DFT results

At the r²SCAN level, HfTiNb2Si4 [Pm, #6] (+1.5% biaxial strain in the (100) plane, other dimensions held) shows an electronic density of states near the Fermi level (within about 0.2 eV) of 0.480 states/eV per atom, a strain energy Es of 8.195 meV/atom and a ⟨σ∥⟩ (tension positive) of 5.675 GPa.

At the MACE-MPA-0 (machine-learned potential) level, Rb2TaNbO6 [Fm-3m, #225] (remark: without LO-TO splitting) shows a highest-frequency Γ mode without LO–TO splitting of 824 cm⁻¹.

According to PBEsol0, PbSnS2 [R-3m, #166] (remark: doubtful: the step to a band edge, which was taken from another method's bands, may not hold here) has a calculated electronic band gap of 0.80 eV. When PbSnS2 (Pnma) is measured, the optical gap is 1.05 eV.

At the rVV10 level, CrMoO6 [Pm, #6] (remark: doubtful) shows a calculated electronic band gap of 1.13 eV.

According to PET-OMAD-S (machine-learned potential), Pt3Zn3Al2 [R3m] has a G_VRH of 19.42 GPa, a Young's modulus (Voigt–Reuss–Hill average) of 55.12 GPa, an elastic modulus C11 of 182.2 GPa, an elastic modulus C12 of 147.9 GPa, an elastic modulus C13 of 81.47 GPa and an elastic modulus C33 of 112.6 GPa.

At the PET-OMAD-S (machine-learned potential) level, HfZr4CN4 [R-3m, #166] (+3% uniaxial strain along [0001]) shows a cell volume per atom of 12.0 Å³ per atom.

At the PBE+rVV10L level, CdI2-type magnesium diiodide [P-3m1, #164] shows an elastic modulus C33 of 15.79 GPa, an elastic modulus C44 of 3.73 GPa and a ν (Hill average) of 0.259.

At the RPBE level, elemental gallium [Cmce, #64] (-1.2% biaxial strain in the (001) plane) shows a cell volume per atom of 21.3 Å³ per atom. Experiment gives unstrained Ga (Cmce) a volume of 19.59 Å³/atom (diffraction).

According to PET-OMat-S (machine-learned potential), GeSi3O8 [C2/m] has a cell volume per atom of 8.4 Å³ per atom.

According to GGA-PBE, InCuH2O2 [P-4m2, #115] (remark: doubtful) has an electronic density of states near the Fermi level (within about 0.2 eV) of 0.111 states/eV per atom.

According to GW (G0W0@PBE), InGa3O6 [Cm, #8] has a calculated electronic band gap of 3.57 eV. When (In0.25Ga0.75)2O3 (alloy) is measured, the band gap is 4.55 eV (film).

According to MACE-MPA-0+D3(BJ) (machine-learned potential), ZnSnO2 [P4mm, #99] (remark: without LO-TO splitting) has a highest-frequency Γ mode without LO–TO splitting of 532 cm⁻¹.

At the GGA-PBE level, Cs2AuInBr6 [Fm-3m, #225] (on the lattice of Cs2AgInBr6) (remark: doubtful) shows an average distance from each atom to its closest neighbor of 3.014 Å and a mean distance between the gold site and the 6 closest atoms of 2.838 Å.

At the GGA-PBEsol level, Ba4HfZrTi2O12 [I4/mmm, #139] (+1% biaxial strain in the (001) plane) shows a strain energy Es of 2.789 meV/atom and a ⟨σ∥⟩ (tension positive) of 3.469 GPa.

At the PET-OMat-S (machine-learned potential) level, Zr5SiN8 [F-43m, #216] (remark: without LO-TO splitting) shows a highest-frequency Γ mode without LO–TO splitting of 780 cm⁻¹.

According to GGA-PBEsol, indium orthophosphate [Pnma, #62] has a ΔHf of -2.11 eV/atom.